With DFT (LDA), we obtain for trigonal Na2PdC2 (P-3m1, trigonal) a mean atomic volume of 17.0 Å³/atom.
Calculations on cubic AuMnSi (F-43m, cubic) with DFT-PBE yield a unit cell dimension a of 5.998 Å, a D_calc of 8.618 g/cm3 and an average distance from each atom to its closest neighbor of 2.597 Å.
Calculations on orthorhombic indium(III) oxide (Pnma, orthorhombic) with DFT (r2SCAN) yield an energy per atom referenced to the Pbcn structure of 185.4 meV atom⁻¹.
Calculations on tetragonal Sr2HfZrO6 (P4/mmm, tetragonal) with DFT-PBE yield an E_form of -3.32 eV atom⁻¹.
Calculations on trigonal In3GaSe2S2 (P3m1, trigonal) (+1.5% biaxial strain in the (0001) plane) with PBE+D3(BJ) yield a computed band gap of 0.18 eV.
With DFT (LDA), we obtain for rhombohedral In5Sn (R32, rhombohedral) (+1% biaxial strain in the (0001) plane) (remark: doubtful: the k-mesh, or the interpolation on it, may be too coarse) a mean density of states in a window of roughly ±0.2 eV centred on E_F of 0.484 states/eV per atom.
With DFT-PBE, we obtain for rhombohedral GeSi4C5 (R3m, rhombohedral) (-1.5% biaxial strain in the (0001) plane) an average electron effective mass of 0.33 mₑ.
With r²SCAN+D3(BJ), we obtain for orthorhombic TaWSn2S8 (Pmm2, orthorhombic) a D_calc of 5.571 g/cm3, an average distance from each atom to its closest neighbor of 2.469 Å, a unit cell dimension a of 3.418 Å, a lattice parameter b of 12.06 Å, a c-axis lattice parameter of 6.210 Å and an avg. NN distance at the W site (6 neighbors) of 2.421 Å.
With DFT-PBEsol, we obtain for rhombohedral Ag3Cu2NiSn2 (R3m, rhombohedral) (at 12 GPa) a mean atomic volume of 14.7 Å³/atom.
With GFN1-xTB (tight binding), we obtain for rhombohedral Ge7Si3 (R3m, rhombohedral) (remark: without LO-TO splitting) a maximum zone-center phonon frequency (no LO-TO splitting) of 380 cm⁻¹.
Calculations on cubic chromium dihydride (Fm-3m, cubic) with DFT (r2SCAN) (remark: not the ground state; doubtful) yield a B_0 of 79 GPa.
With DFT-PBE, we obtain for A15 Mo3Pt a unit cell dimension a of 5.009 Å, a D_calc of 12.76 g/cm3, an average distance from each atom to its closest neighbor of 2.579 Å, a shortest Pt–neighbor distance in the first coordination shell of 2.800 Å and a maximum first-shell bond length around platinum of 2.800 Å. When it is measured, a = 4.989 Å (A15).
With vdW-DF-C09, we obtain for 1T-niobium ditelluride (P-3m1, trigonal) (-3% biaxial strain in the (0001) plane) (remark: without LO-TO splitting) a maximum zone-center phonon frequency (no LO-TO splitting) of 267 cm⁻¹. Measurements on unstrained NbTe2 (monoclinic distorted 1T, C2/m) find a highest zone-centre phonon of 254.1 cm⁻¹ (Raman spectroscopy).
Calculations on hexagonal ZrSiC2 (P6_3mc, hexagonal) with PET-OMAD-S (machine-learned potential) yield a mean atomic volume of 13.2 Å³/atom.
Calculations on hexagonal HfCu3 (P6_3/mmc, hexagonal) with DFT-PBEsol (remark: without LO-TO splitting) yield a maximum zone-center phonon frequency (no LO-TO splitting) of 222 cm⁻¹.
With DFT-PBEsol, we obtain for monoclinic Sc2TiSiO7 (Cm, monoclinic) (-0.5% uniaxial strain along [100]) a unit cell dimension a of 6.370 Å, a lattice parameter b of 8.690 Å, a c-axis lattice parameter of 4.959 Å, a D_calc of 3.433 g/cm3, an average distance from each atom to its closest neighbor of 1.777 Å and a shortest Si–neighbor distance in the first coordination shell of 1.628 Å.
With DFT (r2SCAN), we obtain for orthorhombic RbCoGaF6 (Imma, orthorhombic) a largest atomic spin magnetic moment of 2.760 μB.
With DFT-PBE, we obtain for tetragonal PbSnSe2 (P4/mmm, tetragonal) a mean atomic volume of 28.9 Å³/atom.
Calculations on trigonal molybdenum monocarbide (P3m1, trigonal) (+1.5% biaxial strain in the (0001) plane) with DFT (LDA) yield an out-of-plane strain normal to (0001) of -1.281 %.
With DFT-PBE, we obtain for 4H-SiC (P63mc) (started as P63mc) a c33 of 531.1 GPa and a c44 of 156.3 GPa. Experimentally, SiC (P63mc) has a C33 of 553 GPa (4H, 300 K) and a C44 of 169 GPa (hexagonal (4H, 6H), single crystal, one value given for both 4H and 6H).
With DFT (r2SCAN), we obtain for triclinic CsBe3FeF9 (P1, triclinic) a largest atomic spin magnetic moment of 3.730 μB.
With DFT-PBEsol, we obtain for rhombohedral Mn2VNbO6 (R3, rhombohedral) (remark: not the ground state) a mean atomic volume of 10.8 Å³/atom.
Calculations on infinite-layer CaCoO2 (P4/mmm, tetragonal) with DFT-PBE yield a computed band gap of 0.00 eV.
With DFT (r2SCAN), we obtain for monoclinic ZrO2 (P21/c) a VRH shear modulus G of 91.92 GPa, a Hill-averaged Young's modulus of 237.4 GPa, a VRH Poisson's ratio of 0.291, a longitudinal sound velocity v_l (polycrystalline) of 7.350 km/s and a polycrystalline transverse sound velocity of 3.989 km/s. When it is measured, the shear modulus is 96.5 GPa (monoclinic), the Young's modulus is 250 GPa (monoclinic) and the Poisson's ratio is 0.3 (monoclinic, ceramic). When ZrO2 (phase not stated) is measured, the longitudinal speed of sound is 7020 m/s (ceramic, sample density 5.70 g/cm3) and the transverse speed of sound is 3660 m/s, or 3.66 km/s (ceramic, sample density 5.70 g/cm3).
With PW91, we obtain for tetragonal Ba2BiNbO6 (P4/mmm, tetragonal) (at 16 GPa) a mean atomic volume of 14.7 Å³/atom.
Calculations on rhombohedral Li3Fe3NbO8 (R-3m, rhombohedral) (+1.5% uniaxial strain along [0001]) with DFT-PBE yield an average lateral strain of -0.171 %.
Calculations on orthorhombic TiSnS4 (Imma, orthorhombic) (+1% uniaxial strain along [100]) with DFT (r2SCAN) yield a computed min. direct gap of 0.225 eV.
Calculations on monoclinic lutetium tantalate (P2_1/c, monoclinic) with SevenNet-0 (machine-learned potential) (remark: without LO-TO splitting) yield a maximum zone-center phonon frequency (no LO-TO splitting) of 828 cm⁻¹.
Calculations on trigonal GaAl2Sb3 (P3m1, trigonal) with DFT-PBE yield a D_calc of 4.483 g/cm3, an average distance from each atom to its closest neighbor of 2.695 Å, a unit cell dimension a of 4.405 Å, a c-axis lattice parameter of 10.78 Å and an avg. NN distance at the Sb site (4 neighbors) of 2.696 Å.
With hybrid DFT (HSE06), we obtain for trigonal LiCuClBr (P3m1, trigonal) a computed min. direct gap of 3.200 eV.
Calculations on β′-CuZn (-2.4% biaxial strain in the (110) plane) with DFT (r2SCAN) yield a mean atomic volume of 12.1 Å³/atom. When unstrained CuZn (Pm-3m) is measured, the volume is 12.77 Å³/atom (diffraction).
Calculations on SbBN2 (P-3m1) (+4.5% uniaxial strain along [0001], other dimensions held) with rev-vdW-DF2 yield an average electron effective mass of 0.52 mₑ.